Simulation summary

PBE run on Mg3ZnO4 (No. 221), under biaxial strain of +2% in the (001) plane, other dimensions fixed (remark: without LO-TO splitting) finished: top zone-centre optical mode = 498 cm^-1
PET-MAD-S 1.6+D3(BJ) (machine-learned potential) run on 3R-InSe, +1.5% uniaxial deformation along [11-20] (remark: without LO-TO splitting) finished: top zone-centre optical mode = 231 cm^-1; vs experiment: unstrained InSe (γ (3R), R3m): highest zone-centre phonon = 225 cm⁻¹ (single crystal, A1 nonpolar mode, Raman scattering)
PET-OMat-S (machine-learned potential) run on Ga2PSb (No. 166), in the unit cell of In2PSb (remark: without LO-TO splitting) finished: top zone-centre optical mode = 129 cm^-1
LDA run on alpha-Sn (remark: without LO-TO splitting) finished: top zone-centre optical mode = 192 cm^-1; vs experiment: Sn (diamond cubic (alpha-Sn), Fd-3m): highest zone-centre phonon = 198 cm⁻¹ (film, 300 K, Raman spectroscopy)
PET-OMAD-S+D3(BJ) (machine-learned potential) run on BaAlSiH (No. 156), under biaxial strain of +3% in the (10-10) plane, other dimensions fixed (remark: without LO-TO splitting) finished: top zone-centre optical mode = 1217 cm^-1
Stillinger-Weber (force field) run on CdHgSe2 (No. 156) (remark: without LO-TO splitting) finished: top zone-centre optical mode = 249 cm^-1
GFN1-xTB (tight binding) run on Bi3SbSe3Te3 (No. 160) (remark: without LO-TO splitting) finished: top zone-centre optical mode = 229 cm^-1
r2SCAN+rVV10 run on InTe (P-6m2) (remark: without LO-TO splitting) finished: top zone-centre optical mode = 206 cm^-1